First-principles data

Within PBE, the (11-20) surface of Sn3Se2Te [P-3m1] (4.4 Å film) is found to have a calculated band gap Eg of 1.17 eV. Within HSE06@PBE, CaC2-II [C2/c] is found to have a calculated band gap Eg of 3.14 eV. A (11-20)-oriented surface of Nb4CNS2 [P-3m1] (5.0 Å thin film) was studied in PBE, where its specific surface energy equals 1.42 J/m². CdMnSeTe [R3m] was studied in PBEsol (remark: not the ground state; doubtful: the gap is so narrow that the bands may be inverted), where its hole effective mass mh* harmonically averaged over directions equals 0.119 mₑ. Within PBEsol+U, the (010) surface of CrF2 [P21/c] (4.6 Å film) is found to have a magnetic moment per atom of 1.33 μ_B/atom. Within PBE, K2TaBiO6 [Fm-3m] is found to have an a of 8.250 Å. Within PBEsol, a (010)-oriented surface of ordered Mg0.4Zn0.6Te [R3m] (6.6 Å thin film) is found to have a VBM depth below vacuum of 5.49 eV. A (10-10)-oriented surface of GaN (8.3 Å thin film) was studied in HSE06@PBE, where its electron affinity equals 3.70 eV. Measurements on it find an electron affinity of 4.06 eV ((10-10) face, scanning tunnelling spectroscopy in vacuum).